ScNbFe4 [P-6m2], at 2.5 GPa by GGA-PBE → calculated band gap 0.0 eV
stishovite (O2Si), under +2.25% shear between [001] and [110] by GW (G0W0@LDA) → calculated band gap 8.3 eV; vs measured: unstrained O2Si (P42/mnm): optical gap 8.75 eV (single crystal, 290 K, optical absorption threshold)
HfO4Zr [P-4m2], uniaxial strain ∥ [001]: +3.6%, transverse dimensions constant by GW (G0W0@PBE) → calculated band gap 6.0 eV
PbTiO3 [Pm-3m], at 5 GPa by revPBE → calculated band gap 1.6 eV
AsFMgZn [P-6m2] by GGA-PBEsol → calculated band gap 0.0 eV
HfW2MoS8 [P-6m2] by PBE+D3(BJ) → calculated band gap 0.0 eV
OZn [P6_3mc] by PBE+D3(BJ) → calculated band gap 0.7 eV; vs measured: OZn (wurtzite, P63mc): band gap 3.2 eV
4H-CSi, (0001) plane strained biaxially by +1.5%, remaining dimensions unchanged by HSE06@PBE → calculated band gap 3.2 eV; vs measured: unstrained CSi (4H, P63mc): band gap 3.26 eV (indirect)
HgMg7Te8 [Pm] by HSE06@PBE → calculated band gap 2.1 eV
MgGeN2 [P3m1] by r²SCAN → calculated band gap 0.6 eV; vs measured: MgGeN2 (Pna21): band gap 4.28 eV (film, optical transmittance)
CsCl-type BrCs by rev-vdW-DF2 → calculated band gap 4.4 eV; vs measured: band gap 7.3 eV
N3NbTi2 [C2/m], under +3.6% shear between [010] and [100] by revPBE → calculated band gap 0.0 eV
Br2Cr [C2/m] by HSE (remark: not the ground state) → calculated band gap 2.6 eV
w-AlN, under +1.12% shear between [1-100] and [0001] by GGA-PBEsol → calculated band gap 4.1 eV; vs measured: unstrained AlN (wurtzite, P63mc): band gap 6.23 eV (direct)
In4SSeTe2 [P3m1], ε_biax = -1.5% in the (0001) plane by PBE0 → calculated band gap 1.6 eV
Ni2O3Pb [Cmmm], P = 4 GPa by DFT-LDA → calculated band gap 0.0 eV